First-principles data

| compound | space group | system | method | result | experimental value |
|---|---|---|---|---|---|
| Ca₂Zn₂GeSn | P-6m2 | lattice fixed to that of Sr₂Zn₂GeSn | DFT-HSE06 | min. optical phonon freq. at Γ (imag. as negative) 51.23 cm⁻¹ | - |
| FeB-type HfSi | - | (100) in-plane biaxial strain of +1% | MACE-MPA-0 (machine-learned potential) | cell volume per atom 17.2 Å³ per atom | unstrained HfSi (Pnma): volume = 16.97 Å³/atom (diffraction) |